DFT-PBE predicts that monoclinic ScGaAl₂N₄ (Cm) (pressurized to 2.5 GPa) has a conduction-band effective mass of 0.29 m0. Experimentally, NiSi (Pnma) has a formation enthalpy of -86.1 kJ/mol (298 K). DFT-PBE gives B31 nickel monosilicide (remark: doubtful: it includes the strain energy of another functional's geometry) an E_f of -0.5 eV/atom. As measured, MnAl6 (Cmcm) has a = 7.552, b = 6.498, c = 8.87 Å (on the paper's own axes). As measured, unstrained MnAl6 (Cmcm) has a density of 3.3065 g/cm³ (single crystal, contains slight Zn, Zn0.03Mn0.96Al6, X-ray density). DFT-PBE gives MnAl6 (Cmcm) (+1.5% biaxial strain in the (001) plane) a unit-cell parameter a of 7.638 Å, a cell length b of 6.551 Å, a length of lattice vector c of 8.753 Å, a crystal density of 3.288 g/cc, a nearest-neighbor distance averaged over all atoms of 2.515 Å and a minimum distance from Al to its nearest neighbors of 2.445 Å. PBE+D3 predicts that monoclinic Rb₄Si₂GeCS₂ (Cm) (uniaxially strained by +2.4% along [100]) has a computed band gap of 1.0 eV. DFT-PBEsol gives Fe2SSe (P21/m) (-1% uniaxial strain along [100]) a largest single-site spin moment (m_max) of 2.649 μB. DFT (LDA) predicts that Al4C2Sn (R3m) (at 4 GPa) has a N(E) within ~0.2 eV of E_F of 0.221 states/eV per atom. DFT-r2SCAN predicts that orthorhombic Ti₃V₂N₅ (Immm) (-1.5% [100] uniaxial strain, lateral dimensions fixed) has a nearest-neighbor distance averaged over all atoms of 2.068 Å, a minimum distance from V to its nearest neighbors of 2.067 Å and a maximum first-shell bond length around vanadium of 2.094 Å. DFT-PBE gives monoclinic BaCdOSe (Pm) (using the BaHgOSe cell parameters) a nearest-neighbor distance averaged over all atoms of 2.447 Å. DFT-HSE06 gives trigonal MgCdNF (P3m1) (pressurized to 1.5 GPa) a computed direct band gap of 0.251 eV. DFT-r2SCAN gives triclinic K₄PbO₄ (P1̄) (pressurized to 1 GPa) a maximum first-shell bond length around oxygen of 2.090 Å and a ΔV/V_0 of -2.675 %. Measurements on RbFeMo2O8 (P-3) find an ordered moment of 3.9 μB (for Fe, 2 K, neutron diffraction). PBE+U predicts that trigonal RbFeMo₂O₈ (rubidium iron molybdate) (P3̄m1) has a largest single-site spin moment (m_max) of 4.350 μB. PET-OMat-S (machine-learned potential) gives tetragonal BaNi₂GeSi (I4mm) an average volume per atom of 20 Å^3/atom.